DFT results

| Compound | Space group | System | Method | Remark | Highest zone-center phonon [cm⁻¹] | measured |
|---|---|---|---|---|---|---|
| BaAl2Sn2 | I4/mmm | - | PBEsol | without LO-TO splitting | 245 | - |
| ordered AgCl0.75Br0.25 | I-42m | [001] axis strained uniaxially by -0.75% | r²SCAN | without LO-TO splitting | 194 | - |
| SrCdBiF | P4/nmm | - | r²SCAN | without LO-TO splitting | 221 | - |
| ordered Sn0.875Si0.125 | R3m | (11-20) biaxial strain, ε = -0.75% | r²SCAN | without LO-TO splitting | 328 | - |
| Zr2VB4 | Immm | (001) biaxial strain, ε = -2.4% | PBEsol | without LO-TO splitting | 914 | - |
| NaCuC2 | P4/mmm | [100] axis strained uniaxially by -0.5% | r²SCAN+D4 | without LO-TO splitting | 2004 | - |
| Sr3CoO6 | C2/m | - | SevenNet-0 (machine-learned potential) | without LO-TO splitting | 572 | - |
| Ga3AlN3As | P3m1 | - | MACE-MPA-0 (machine-learned potential) | without LO-TO splitting | 611 | - |
| PbSe2 | I4/mcm | (001) biaxial strain, ε = +1.5% | PBEsol | without LO-TO splitting | 256 | - |
| NbPd2Al | P4/mmm | 6 GPa | PBEsol | without LO-TO splitting | 334 | - |
| Pb5S2Se2Te | R3m | -2% uniaxial strain along [0001] | PBEsol | without LO-TO splitting | 217 | - |
| ScZrAg4Ga2 | P-6m2 | - | MACE-MPA-0 (machine-learned potential) | without LO-TO splitting | 201 | - |
| C6N6O3 | P63/m | at 2 GPa | r²SCAN+D3(BJ) | without LO-TO splitting | 2275 | - |
| ordered Ta2.5Nb0.5C2 | P4/m | - | PBEsol | without LO-TO splitting | 565 | - |
| Al3BP3N | Pmm2 | - | PET-OMat-S (machine-learned potential) | without LO-TO splitting | 697 | - |
| Li2CdI4 | I-42m | - | LDA+SOC | without LO-TO splitting | 325 | - |
| ordered Ga0.5Al0.5N | P4/mmm | 6 GPa | PBEsol | without LO-TO splitting | 664 | - |
| ordered Si0.5Sn0.25Ge0.25 | Cc | [001] axis strained uniaxially by +1% | HSE06 | without LO-TO splitting | 486 | - |
| Mg2YSi2 | P4/mmm | - | HSE06 | without LO-TO splitting | 486 | - |
| ordered Ga0.25Al0.75As0.75Sb0.25 | Cm | (100) plane strained biaxially by -1.5%, remaining dimensions unchanged | HSE06 | without LO-TO splitting | 374 | - |
| Cs2SrMgI2Br4 | I4/mmm | - | MACE-MPA-0+D3(BJ) (machine-learned potential) | without LO-TO splitting | 216 | - |
| ZrTiSe2Te2 | P3m1 | - | r²SCAN+rVV10 | without LO-TO splitting | 283 | - |
| Cu4Si | I4/m | +2.25% axial strain along [001] at fixed cross-section | HSE06 | without LO-TO splitting | 256 | - |
| MoNi | P4/mmm | - | r²SCAN | without LO-TO splitting | 240 | - |
| beta-MoSi2 | - | (10-10) biaxial strain, ε = +2.4% | PET-OMat-S+D3(BJ) (machine-learned potential) | without LO-TO splitting | 403 | unstrained MoSi2 (I4/mmm): highest zone-centre phonon 440 cm⁻¹ (Raman scattering) |
| LiYCl4 | C2/m | - | r²SCAN+D3(BJ) | without LO-TO splitting | 312 | - |
| Ag2TeI6 | P-31m | - | optB88-vdW | without LO-TO splitting | 142 | - |
| CsBi2F7 | Cmmm | [001] axis strained uniaxially by +0.75% | PET-MAD-S 1.6 (machine-learned potential) | without LO-TO splitting | 449 | - |
| Cu3O | P6322 | on the lattice of Cu3N | r²SCAN | without LO-TO splitting | 420 | - |
| B3AlPSb3 | R3m | - | PET-OMAD-S (machine-learned potential) | without LO-TO splitting | 614 | - |
| ordered In0.75Al0.25P0.25Sb0.75 | Amm2 | - | r²SCAN | without LO-TO splitting | 324 | - |
| PbCd2SeTe2 | Cm | [010] axis strained uniaxially by +0.75% | r²SCAN | without LO-TO splitting | 179 | - |